Calculated properties

trigonal YIn2N3 (P-3m1) / r2SCAN meta-GGA (remark: without LO-TO splitting) / highest Γ-point phonon frequency 580 cm^-1
cubic InBi (F-43m), +1% equibiaxial strain in (110) / PET-OMat-S (machine-learned potential) / volume 40.9 A^3/atom; vs expt.: unstrained InBi (P4/nmm): volume = 29.88 Å³/atom (diffraction)
orthorhombic MoTeO6 (Pmn21) / rev-vdW-DF2 / volume 12.2 A^3/atom
rhombohedral AgLiTa2O6 (R3) / DFT (PBEsol) / volume 11.4 A^3/atom
monoclinic HfGe3Si2N8 (Pm) / HSE06@PBE / theoretical energy band gap 3.76 eV
tetragonal Cs2Sn2Cl3Br3 (P4mm) / DFT (PBEsol) / conduction-band effective mass 0.41 mₑ
monoclinic TiWAl6 (C2/m), fixed TiWGa6 cell / r2SCAN meta-GGA / DOS within ~0.2 eV of EF 0.202 states/eV per atom
orthorhombic TeO2 (Pmc21) / GW (G0W0@PBE) / theoretical energy band gap 4.27 eV; vs expt.: TeO2 (amorphous): optical gap = 3.37 eV
CuSe (P4/nmm), -1.5% uniaxial strain along [100] / PBE+D3(BJ) / DOS within ~0.2 eV of EF 0.672 states/eV per atom / average electron speed at the Fermi level 4.776 10⁵ m/s / E_strained − E_unstrained 0.949 meV/atom / tension-positive uniaxial stress -0.939 GPa
WTiO4 (Cmmm), -3% biaxial strain in the (100) plane / DFT (PBE) / theoretical energy band gap 0.00 eV
In2SeS, sheet, +1.5% biaxial strain in its plane / r2SCAN meta-GGA / hole effective mass (harmonic mean over directions) 3.233 mₑ
WPtSe4, 2D form / DFT (PBEsol) / DOS within ~0.2 eV of EF 0.502 states/eV per atom
monoclinic Mn3NiCu2Al6 (P2/m) / SCAN / magnetic moment per atom 0.66 μB/atom
monoclinic GeSiO4 (P21), -1.6% equibiaxial strain in (001) / DFT (PBEsol) / hole effective mass (harmonic mean over directions) 2.574 mₑ / E_strained − E_unstrained 1.648 meV/atom / mean in-plane stress σ∥ (positive = tensile) -0.767 GPa
Sc3Al2InN6 (C2/m) / SevenNet-0 (machine-learned potential) / volume 10.9 A^3/atom
monoclinic La4CuInO8 (C2/m) / SevenNet-0 (machine-learned potential) / formation energy from the elements -2.65 eV atom⁻¹
tetragonal Ce2TeS (P4/mmm) / DFT (PBEsol) / volume 26.5 A^3/atom
trigonal GaAlN2 (P3m1) / r2SCAN meta-GGA / volume 10.9 A^3/atom
trigonal Ga3Al5N8 (P3m1), P3m1 configuration, 12% heteroatomic pairs / DFT (PBEsol) / formation energy from the elements -1.18 eV atom⁻¹
monoclinic MgZn3O4 (Cm), -2.4% equibiaxial strain in (100) / MACE-MPA-0 (machine-learned potential) (remark: without LO-TO splitting) / highest Γ-point phonon frequency 534 cm^-1
monoclinic W4GeSi7 (Pm) / DFT (PBE) / DOS within ~0.4 eV of EF 0.153 states/eV per atom
monoclinic Sb2ScAlO6 (C2/m) / DFT (PBEsol) / conduction-band effective mass 0.23 mₑ
orthorhombic FeCoPt3Ni3 (Pmm2) / PET-OMat-S (machine-learned potential) / formation energy from the elements -0.12 eV atom⁻¹
tetragonal Cr2FeRuN (P4/mmm) / PW91 / DOS within ~0.2 eV of EF 1.183 states/eV per atom